Computed values

SrPaMoO6 [P-31c] / r2SCAN+SOC / spin magnetisation 0.08 T
Rb2VO3 [Cmcm] / r2SCAN+SOC / spin magnetisation 0.11 T
MoCr [Pm-3m] / r2SCAN+SOC / spin magnetisation 0.10 T
FeRh5Al4 [P4/mmm] / r2SCAN+SOC / spin magnetisation 0.38 T
Mn2Al [Cmcm] / r2SCAN+SOC / spin magnetisation 0.11 T
ZrMn2Ni9 [P4/mmm] / r2SCAN+SOC / spin magnetisation 0.93 T
KBaGdWO6 [F-43m] / r2SCAN+SOC / spin magnetisation 0.55 T
NbFe4Pt [F-43m] / r2SCAN+SOC / spin magnetisation 1.36 T
SrMo(BO3)2 [R-3] / r2SCAN+SOC / spin magnetisation 0.20 T
cubic Laves phase YCo2 [Fd-3m] / r2SCAN+SOC / spin magnetisation 0.51 T; vs expt.: YCo2 (amorphous): saturation moment per atom = 1.07 μB (per Co atom, extrapolated to 0 K)
HfVMn2 [Fm-3m] / r2SCAN+SOC / spin magnetisation 0.50 T
CoCu [P3m1] / r2SCAN+SOC / spin magnetisation 0.96 T
GaV4Te4Se4 [F-43m] / r2SCAN+SOC / spin magnetisation 0.19 T
Mn2Ni9Ga [P4/mmm] / r2SCAN+SOC / spin magnetisation 1.03 T
Fr2NaGdF6 [Fm-3m] / r2SCAN+SOC / spin magnetisation 0.42 T
quaternary Heusler MnCoNiSn / r2SCAN+SOC / spin magnetisation 1.26 T; vs expt.: saturation moment per atom = 1.2 μB (5 K, magnetisation isotherm to 50 kOe)
CsCl-type TiCo / r2SCAN+SOC / spin magnetisation 0.39 T